First-principles data

Mg1 O6 Zn5 (space group P-4m2) (uniaxially strained by +1.5% along [100]) was studied in PBE, where its lattice constant c equals 13.64 Å, its density equals 4.999 g/cm³, its mean distance to the nearest neighbour equals 2.001 Å, its shortest distance from Zn to its first shell of neighbours equals 2.004 Å, its longest distance from Zn to its first shell of neighbours equals 2.010 Å and its mean transverse strain equals -0.525 %.
Within PBE, Cu1 Zr1 (space group Cm) is found to have a density of states within about 0.2 eV of the Fermi level of 1.056 states/eV per atom.
Mo1 Si4 Zr1 (space group P2) was studied in PBEsol, where its volume equals 14.7 Å³/atom.
Within PBEsol, YAl3N4 (space group Pm-3m) is found to have a lowest optical phonon at the zone centre (negative if imaginary) of -186.9 cm⁻¹ and a mean electronic relative permittivity of 6.897.
β-silicon nitride ((0001)-plane biaxial strain: -1%) was studied in GFN1-xTB (tight binding), where its mean electron effective mass equals 1.30 m_e. In experiments on Si3N4 (amorphous), the electron mass is 0.5 m_e (film, approximate value).
Ge4 S1 Se1 Te2 (space group Pm) (applied [100]–[010] shear of +1.12%) was studied in rev-vdW-DF2, where its mean electron effective mass equals 0.33 m_e.
Within PBEsol, an ultrathin sheet of Bi4 Ge1 Se4 Sn1 Te4 (remark: doubtful: the gap is so narrow that the bands may be crossed or inverted) is found to have a theoretical band gap of 0.14 eV.
Within PBE, cubic STO (+2% biaxial strain parallel to (111), zero out-of-plane strain) is found to have a lowest optical phonon at the zone centre (negative if imaginary) of -209.1 cm⁻¹, a mean electronic relative permittivity of 6.458, a long-wavelength refractive index (mean over directions) of 2.541 and a birefringence (extraordinary less ordinary index) of -0.014. In the lab, unstrained SrTiO3 (Pm-3m) shows a refractive index of 2.264 (at 2000 nm, minimum deviation in a prism). In the lab, unstrained SrTiO3 (perovskite, Pm-3m) shows an electronic permittivity of 5.2. In the lab, unstrained SrTiO3 (phase not stated) shows a size of the birefringence of 0.001 (single crystal, 99% 18O-substituted, ferroelectric, approximate low-temperature maximum, zero field, rotating analyzer).
ordered Mg0.5Zn0.5Se (space group R3m) (under 1.5 GPa) was studied in PBEsol+D3(BJ), where its volume equals 22.9 Å³/atom.
Within HSEsol, Al1 Ga1 O6 Sc2 (space group R3) is found to have a theoretical band gap of 6.28 eV.
Within PBE, Pb4Sn2S4TeSe (space group Amm2) (+1% biaxial strain in the (001) plane) is found to have a mean electron effective mass of 0.46 m_e.
Within r2SCAN, YNiC2 (space group Amm2) (-1% biaxial strain in the (001) plane) is found to have a volume of 12.0 Å³/atom.
Within optB88-vdW, Sn3SiO8 (space group R-3) (-1% biaxial strain in the (0001) plane) is found to have a volume of 10.5 Å³/atom.
Within PET-OMat-S (machine-learned potential), Fe1 Mn1 P1 (space group P4/nmm) is found to have a shear modulus (Hill average) of 89.77 GPa, a Young's modulus (Hill average) of 226.1 GPa, an elastic constant C11 of 288.2 GPa, an elastic constant C12 of 68.60 GPa, an elastic constant C13 of 106.3 GPa and an elastic constant C33 of 270.9 GPa.
Within PET-OMat-S+D3(BJ) (machine-learned potential), alpha-Zr2N2S ((11-20)-plane biaxial strain: -1.2%) is found to have an energy relative to the unstrained cell of 3.524 meV/atom and a mean in-plane stress, positive in tension of -3.344 GPa.
Ca2 Ge1 Hf1 O6 (space group P4/mmm) was studied in PBE (remark: doubtful), where its hole mass (harmonic mean over directions) equals 1.388 m_e.
Sn5Si (space group P-3m1) was studied in PW91, where its volume equals 33.9 Å³/atom.
Within r2SCAN+rVV10, Cd1 O6 Sn2 Zn1 (space group R3) (ordered R3 structure with 50% unlike-atom pairs) is found to have an energy relative to the R3 order with 46% unlike pairs of 53.37 meV/atom.
ordered HgS0.2Te0.8 (space group I4/mmm) (under 1.5 GPa) was studied in SCAN, where its density of states within about 0.2 eV of the Fermi level equals 0.532 states/eV per atom.
ZrTi3Si4 (space group Pm) was studied in PET-MAD-S 1.6 (machine-learned potential), where its formation energy equals -0.83 eV/atom.
3C-gallium(III) phosphide was studied in GW (G0W0@PBE), where its theoretical smallest direct gap equals 2.783 eV. When it is measured, the smallest direct gap is 2.8 eV.
α-zirconium monosilicide (space group Pnma) was studied in PET-MAD-S 1.6 (machine-learned potential), where its volume equals 17.7 Å³/atom. As measured, it has a volume of 17.41 Å³/atom (diffraction).
Be1 S2 Se1 Zn2 (space group P3m1) was studied in r2SCAN, where its formation energy equals -0.94 eV/atom.
Within LDA, ordered Si0.5Ge0.5 (space group P6_3/mmc) is found to have a volume of 17.2 Å³/atom.